Compound  Symmetry  Case  experiment  Method  Volume [A^3/atom]
Cd2Zn2SeTe3  #25  -  -  PBEsol  29.4
BaCu2Ni  #160  -  -  LDA  18.9
Li2AgAuTiS4  I222  -  -  PBEsol  20.1
HfFe5  #216  uniaxially strained by +3.6% along [110]  -  r2SCAN  13.6
HfMnAuRh  F-43m  -  -  PET-OMat-S (machine-learned potential)  17.0
Be2CdHgTe4  #82  -  -  r2SCAN  28.2
TiSnPtS6  #146  at p = 8 GPa  -  PET-MAD-S 1.6+D3(BJ) (machine-learned potential)  17.8
CuSb  Fm-3m  -  -  SCAN+rVV10  18.9
MgCN2  #166  (0001) plane strained biaxially by +1%  -  MACE-MPA-0 (machine-learned potential)  11.7
Cu3SbSe4  #215  -  Cu3SbSe4 (I-42m): volume 22.59 Å³/atom (diffraction)  r2SCAN  22.6
BaTiNb2O8  P-3m1  -  -  PBEsol  16.7
GeSc2SeTe3  #160  -  -  rVV10  29.2